First-principles data

ordered Zr0.5Ti0.5Ir3 [P4/mmm, no. 123] / PET-MAD-S 1.6 (machine-learned potential) / modulus of rigidity (Hill average): 164.8 GPa / Young's modulus (Voigt–Reuss–Hill average): 404.8 GPa / c11: 493.9 GPa / c12: 80.55 GPa / c13: 170.3 GPa / c33: 399.6 GPa
Ti3GeO8 [Pmmm, no. 47] / SevenNet-0 (machine-learned potential) / volume per atom: 10 A^3/atom
MgZn4Se4Te [Cm, no. 8] / DFT-r2SCAN / min. optical phonon freq. at Γ (imag. as negative): 54.22 1/cm / average high-frequency dielectric constant: 6.196 / orientationally averaged refractive index in the long-wavelength limit: 2.489
In4Ga2As3Sb3 [P3m1, no. 156], +0.5% uniaxial strain along [1-100] / PET-OMat-S (machine-learned potential) / volume per atom: 31 A^3/atom
Hg3Zn2Se2Te3 [Imm2] / Stillinger-Weber (force field) (remark: without LO-TO splitting) / highest optical phonon frequency at Γ: 307 1/cm
MgCd2WO6 [R3, no. 146], at 5 GPa / DFT-r2SCAN / relative change in volume ΔV/V0: -3.313 %
CsRbAuAs [Ama2] / DFT-r2SCAN / directional harmonic mean hole mass ⟨1/mh*⟩⁻¹: 1.561 m₀ / highest Γ-point phonon frequency of the simulation cell: 201.9 1/cm
Sc2In2AlN5 [R-3m, no. 166], at 4.5 GPa / PET-OMat-S+D3(BJ) (machine-learned potential) / volume per atom: 11 A^3/atom
Mg4AuSn [I422] / DFT-PBEsol / calculated bandgap energy: 0.0 eV
LaCoIrGe2 [I-4m2, no. 119] / DFT-PBEsol / min. optical phonon freq. at Γ (imag. as negative): 111.7 1/cm / phonon contribution to the basal-plane electrical resistivity at 300 K: 33.05 μΩ-cm / e-ph resistivity at 300 K (I ∥ c): 10.30 μΩ-cm / electron-phonon mass enhancement parameter λ: 0.228 / mean free path of electrons at 300 K: 9.380 nm
YAgSi [P63mc] / MS-PBEl / volume per atom: 21 A^3/atom
1T-TaS2, +1.2% biaxial strain in the (0001) plane / r2SCAN+D3(BJ) / out-of-plane strain ε⊥ for the (0001) orientation: -0.536 %
A15 V3Sb [Pm-3n] / HISS / min. optical phonon freq. at Γ (imag. as negative): 100.7 1/cm
ScIn2GaN4 [C2/m, no. 12], -1.5% biaxial strain in the (010) plane / r2SCAN+D3(BJ) / average high-frequency dielectric constant: 8.446 / orientationally averaged refractive index in the long-wavelength limit: 2.906
RbNaAg2Se2Te4 [C2, no. 5] / DFT-HSE06 / volume per atom: 33 A^3/atom
MgZr3C [Pm-3m, no. 221] / DFT-PBEsol / Poisson's ratio from the Hill-averaged bulk and shear moduli: 0.225 / polycrystalline longitudinal sound velocity: 6.650 km s⁻¹ / polycrystalline transverse sound velocity: 3.963 km s⁻¹ / elastic-constant Debye temperature TD: 490.1 K
Ti3SnO8 [C222, no. 21] / DFT-HSE06 / calculated bandgap energy: 4.0 eV
TiSi3O8 [P-4] / DFT-HSE06 / density: 2.062 g/cm3 / average distance from each atom to its closest neighbor: 1.628 Å / a: 5.230 Å / c: 7.656 Å / average distance from the Ti site to its 4 nearest neighbors: 1.785 Å
RbYTe2 [P-3m1, no. 164] / DFT-PBEsol / directional harmonic mean hole mass ⟨1/mh*⟩⁻¹: 0.314 m₀ / modulus of rigidity (Hill average): 16.76 GPa / Young's modulus (Voigt–Reuss–Hill average): 42.31 GPa / c11: 51.00 GPa / c12: 19.49 GPa
ordered In0.8Al0.2P [I-4m2, no. 119] / DFT-PBEsol (remark: doubtful) / static dielectric constant κ: 13
LaZrPd2Sb2 [P-3m1, no. 164] / BEEF-vdW (remark: doubtful: the average over energy may be far from the value at the Fermi level itself, and can even change the other way) / electronic density of states near the Fermi level (within about 0.2 eV): 0.553 states/eV per atom
ZrGeO4 [I41/amd, no. 141], -0.5% biaxial strain in the (001) plane / optPBE-vdW / volume per atom: 12 A^3/atom; vs experiment: unstrained ZrGeO4 (I41/a): volume 10.41 Å³/atom (diffraction)
Sc4In2CN [P-3m1, no. 164] / mBEEF / calculated bandgap energy: 0.0 eV
CdGa4P4Se [R3m, no. 160] / DFT-r2SCAN / effective mass of electrons: 0.15 m₀
W4S3Se5 [P3m1], -1.2% biaxial strain in the (0001) plane / GFN1-xTB (tight binding) (remark: doubtful: it relaxed to a cell whose proportions differ from the given one's by over 8%) / strain energy Es: 3.566 meV per atom / mean biaxial stress (tension positive): -2.703 GPa
BaLuCuSe3 [Cmcm, no. 63] / DFT-HSE06 / min. optical phonon freq. at Γ (imag. as negative): 45.94 1/cm
CdHgSTe [Pmm2, no. 25] / PET-MAD-S 1.6 (machine-learned potential) / E_form: -0.5 eV atom⁻¹
ZrRu2Zn [P4/mmm, no. 123] / DFT-PBEsol / E_form: -0.3 eV atom⁻¹
LaMgAg2In2 [P-3m1, no. 164] / DFT-r2SCAN / phonon contribution to the basal-plane electrical resistivity at 300 K: 29.66 μΩ-cm / e-ph resistivity at 300 K (I ∥ c): 47.61 μΩ-cm / electron-phonon mass enhancement parameter λ: 0.651 / mean free path of electrons at 300 K: 4.682 nm
Ti2PtAg [P4/mmm, no. 123] / DFT-r2SCAN / electronic density of states near the Fermi level (within about 0.2 eV): 1.184 states/eV per atom / ⟨vF⟩: 3.733 10⁵ m/s / free-carrier plasma energy averaged over all directions: 5.739 eV / Drude ħω_p (ab-plane component): 5.630 eV / c-axis Drude plasma frequency: 5.951 eV / mean ρ0 × λ over crystal directions: 6.672 10⁻¹⁶ Ω m²
ZrPtCoAl [F-43m] / rev-vdW-DF2 (remark: not the ground state) / E_form: -0.7 eV atom⁻¹
Sn2SiGeO8 [I-4m2, no. 119] / DFT-r2SCAN / volume per atom: 11 A^3/atom